Computed values

| formula | space group | system | experimental value | method | remark | result |
|---|---|---|---|---|---|---|
| B2 MgPd | - | uniaxial strain ∥ [001]: +3%, transverse dimensions constant | - | LAK | doubtful | average v_F 6.508 10⁵ m/s; energy relative to the unstrained structure 3.128 meV per atom |
| hafnium disulfide | Pa3̄, #205 | - | HfS2 (P-3m1): bulk modulus 31.9 GPa | PBE+D3(BJ) | - | bulk modulus B_0 114 GPa |
| LaRhGe3 | I4mm | -1.2% biaxial strain in the (110) plane | - | DFT (PBEsol) | - | D(E) averaged from about 0.2 eV below to about 0.2 eV above E_F 0.339 states/eV per atom; energy relative to the unstrained structure 3.359 meV per atom; mean biaxial stress (tension positive) -2.308 GPa |
| Ba2SrTi3O9 | P-3m1 | - | - | DFT (PBEsol) | - | Hill-averaged shear modulus G_H 116.0 GPa; Hill Young's modulus E_H 287.1 GPa; C11 341.2 GPa; C12 105.2 GPa; C13 100.5 GPa |
| InSc₂AlO₆ | R3, #146 | - | - | DFT (PBEsol) | - | a 5.218 Å; c-axis length 13.99 Å; crystallographic density D_x 4.948 g/cc; average nearest-neighbor distance 1.977 Å |
| Mg₃S₂Se | I4̄m2, #119 | - | - | PET-OMat-S (machine-learned potential) | - | volume per atom 24 Å3/atom |
| SnSiO₄ | Cmmm, #65 | - | - | WC | - | theoretical bandgap 1.6 eV |
| mercuric sulfate | F4̄3m, #216 | - | - | DFT (LDA) | - | hole conductivity effective mass (directional harmonic mean) 5.896 m₀; C11 63.80 GPa; C12 71.68 GPa; C44 -11.86 GPa |
| Mn₂IrNi | C2/m, #12 | - | - | SevenNet-0 (machine-learned potential) | - | volume per atom 12 Å3/atom |
| cubic niobium carbide | - | - | shear modulus 188 GPa (B1, 300 K), Young's modulus 580 GPa, C11 620 GPa (rock salt, single crystal), C12 200 GPa (rock salt, single crystal) | revPBE | - | D(E) averaged from about 0.2 eV below to about 0.2 eV above E_F 0.378 states/eV per atom; average v_F 7.936 10⁵ m/s; Hill-averaged shear modulus G_H 199.2 GPa; Hill Young's modulus E_H 488.8 GPa; C11 652.5 GPa; C12 121.3 GPa |
| Ba2ZrSnO6 | Fm-3m | - | BaZr0.5Sn0.5O3 (alloy, Pm-3m): band gap 4.2 eV (UV-vis diffuse reflectance at room temperature) | DFT (PBE) | - | theoretical bandgap 3.8 eV |
| Si7C3Ge4 | R3m | -3% biaxial strain in the (0001) plane, other dimensions held | - | DFT (LDA) | - | D(E) averaged from about 0.4 eV below to about 0.4 eV above E_F 0.169 states/eV per atom |
| delafossite CuYO₂ | R3̄m, #166 | - | - | vdW-DF-cx | - | volume per atom 15 Å3/atom |
| YLuSi₂O₇ | C2, #5 | at 4.5 gigapascals | - | DFT (PBEsol) | - | a 6.768 Å; lattice parameter b 8.749 Å; c-axis length 4.689 Å; crystallographic density D_x 5.272 g/cc; average nearest-neighbor distance 1.730 Å; shortest O–neighbor distance in the first coordination shell 1.622 Å |
| ZrMoN₂ | P3̄m1, #164 | +0.5% biaxial strain parallel to (0001) | - | DFT (PBE) | - | theoretical bandgap 0.0 eV |
| SnZnTe2 | P-6m2 | - | - | rev-vdW-DF2 | - | D(E) averaged from about 0.2 eV below to about 0.2 eV above E_F 0.224 states/eV per atom |
| L12 Ag3Au | Pm-3m | - | - | DFT (PBEsol) | - | D(E) averaged from about 0.2 eV below to about 0.2 eV above E_F 0.262 states/eV per atom; average v_F 10.76 10⁵ m/s |
| InGaSSe | - | sheet, +3% biaxial strain in its plane | - | DFT (PBEsol) | doubtful | ionization energy 5.9 eV |
| ScInAlN₃ | P3m1, #156 | -2.25% equibiaxial strain in (101̄0), other strain components zero | - | DFT (LDA) | - | hole conductivity effective mass (directional harmonic mean) 0.688 m₀; mean biaxial stress (tension positive) -13.86 GPa |
| Cu₂GaAlO₄ | P3̄m1, #164 | +2% uniaxial strain parallel to [0001] | - | GW (G0W0@PBE) | - | theoretical minimum direct energy gap 3.315 eV |
| Ni2Cu5 | C2/m | -3% biaxial strain in the (001) plane, other dimensions held | - | DFT (PBEsol) | - | D(E) averaged from about 0.2 eV below to about 0.2 eV above E_F 0.556 states/eV per atom |
| Ta₂Cr₃NbC₆ | Pmmm, #47 | -0.75% uniaxial strain parallel to [010] | - | DFT (PBEsol) | - | spin polarization P close to the Fermi level 39.51 %; maximum spin magnetic moment on a single atom 1.860 Bohr magnetons; energy relative to the unstrained structure 1.183 meV per atom; uniaxial stress (tension positive) -4.699 GPa |
| ScCu₃Se₃ | R3̄, #148 | at 10 gigapascals | - | DFT (r2SCAN) | - | volume per atom 17 Å3/atom |
| aluminum niobate | Imm2, #44 | +3% equibiaxial strain in (001), other strain components zero | - | DFT (PBEsol) | - | energy relative to the unstrained structure 25.18 meV per atom; mean biaxial stress (tension positive) 7.465 GPa |
| CuAu-ordered InGaP₂ | - | - | InGaP2 (phase not stated): band gap 1.83 eV (p-type) | GW (G0W0@PBE) | - | theoretical bandgap 1.7 eV |
| Ni₅S₈ | C2/m, #12 | -1% biaxial strain parallel to (001) | - | DFT (PBE) | - | volume per atom 15 Å3/atom |
| LiInO2 | R-3m | - | - | DFT (PBEsol) | - | CBM effective mass 0.32 m₀ |
| magnesium silicon nitride | P3m1, #156 | - | MgSiN2 (wurtzite-derived orthorhombic, Pna21): highest zone-centre phonon 1026 cm⁻¹ (powder, Raman) | PET-OMAD-S (machine-learned potential) | without LO-TO splitting | ω_max(Γ) 1029 cm^-1 |
| SrCaO2 | R-3m | +1.2% uniaxial strain along [0001] | - | DFT (PBEsol) | - | theoretical bandgap 3.3 eV |
| Mn₂GeMoO₇ | Cm, #8 | -1% biaxial strain parallel to (001) | - | DFT (PBEsol) | doubtful | theoretical bandgap 0.6 eV |
| RuCoAl₂ | P4/mmm, #123 | -1.6% biaxial strain parallel to (001) | - | DFT (r2SCAN) | - | D(E) averaged from about 0.2 eV below to about 0.2 eV above E_F 0.429 states/eV per atom; average v_F 4.970 10⁵ m/s; energy relative to the unstrained structure 7.760 meV per atom; mean biaxial stress (tension positive) -6.080 GPa |
| Cs₂NaAlCl₆ | Fm3̄m, #225 | - | - | DFT (PBEsol) | - | volume per atom 27 Å3/atom |